Volume: calculated and measured

### ZnMn2(PO4)2·H2O (P21/c)
| source | value | notes |
|---|---|---|
| expt. | 10.78 Å³/atom | 296 K, diffraction |
| r2SCAN+U | 10.83 Å³/atom | calculated |

### BaNb7O9 (P4/mmm)
| source | value | notes |
|---|---|---|
| expt. | 12.86 Å³/atom | diffraction |
| PBE | 13.1 Å³/atom | calculated |
| PBEsol | 12.67 Å³/atom | calculated |
| r2SCAN | 12.92 Å³/atom | calculated |

### Sc3Mn2Ga6 (Pnma)
| source | value | notes |
|---|---|---|
| expt. | 16.56 Å³/atom | diffraction |
| r2SCAN | 16.78 Å³/atom | calculated |

### olivine FePO4 (Pnma)
| source | value | notes |
|---|---|---|
| expt. | 11.32 Å³/atom | diffraction |
| r2SCAN+rVV10 | 11.22 Å³/atom | calculated |
| r2SCAN+U | 11.47 Å³/atom | calculated |

### LaIr4B4 (P42/n)
| source | value | notes |
|---|---|---|
| expt. | 12.99 Å³/atom | diffraction |
| r2SCAN | 13.1 Å³/atom | calculated |
| PBE | 13.25 Å³/atom | calculated |
| PBEsol | 12.88 Å³/atom | calculated |

### CsMnF4 (P4/n)
| source | value | notes |
|---|---|---|
| expt. | 17.45 Å³/atom | 293 K, diffraction |
| r2SCAN+rVV10 | 16.29 Å³/atom | calculated |
| PBE+U | 17.76 Å³/atom | calculated |
| r2SCAN | 16.7 Å³/atom | calculated |

### NaBi(IO3)4 (Cc)
| source | value | notes |
|---|---|---|
| expt. | 15.65 Å³/atom | 273 K, diffraction |
| r2SCAN+rVV10 | 15.3 Å³/atom | calculated |

### Heusler Fe2CrGa (Fm-3m)
| source | value | notes |
|---|---|---|
| expt. | 12.35 Å³/atom | diffraction |
| PBEsol | 11.04 Å³/atom | calculated |
| PET-OMat-S (machine-learned potential) | 11.42 Å³/atom | calculated |
| r2SCAN | 12.21 Å³/atom | calculated |